Computed values

In experiments on bulk BaBi2O6 (P-31m), the band gap is 2.6 eV (powder, 295 K, diffuse reflectance). HSE06 hybrid DFT gives the (11-20) surface plane of BaBi2O6 (space group No. 162) (5.6 Å film) a theoretical Eg^dir of 2.900 eV. HSE06 hybrid DFT predicts that Sc_V⁰ in ScV2B6 (space group No. 191) (27-atom cell, from the pure elements) (remark: doubtful: it includes the strain energy of another functional's geometry) has a defect formation enthalpy ΔHf of -0.50 eV. optB86b-vdW predicts that Hf4Zr2GaSb2 (space group No. 38) (remark: doubtful: it includes the strain energy of another functional's geometry) has an energy relative to the composition-weighted average of Hf6GaSb2 and Zr6GaSb2 in their P-62m forms of -27.63 meV atom⁻¹. SevenNet-l3i5 (machine-learned potential) predicts that V_F⁰ in NaAlAsO4F (space group No. 15) (32-atom cell, from the pure elements) has a defect formation enthalpy ΔHf of 5.26 eV. PET-OMAD-S (machine-learned potential) predicts that Hg substituting for Zn in Cd2ZnSSe2 (space group P3m1) (1 in 4) has a substitution energy of 0.96 eV. r2SCAN meta-GGA gives the (11-20) surface plane of TaMoN2 (space group No. 164) (7.2 Å film) an average distance from each atom to its closest neighbor of 2.118 Å, a slab thickness between the outermost nuclei of 5.613 Å and a closest atom–atom distance of 2.058 Å. SevenNet-l3i5+D3(BJ) (machine-learned potential) gives Mo substituting for Ga in chalcopyrite CuGaSe2 (space group I-42d) (1 in 8) a substitution energy of 2.27 eV. HSE06 hybrid DFT gives Rh_Co (site 1 of 3) in TiRu2IrCo4 (space group No. 12) (1 in 16) a density of states N(E) averaged over approximately EF ± 0.4 eV of 0.681 states/eV per atom.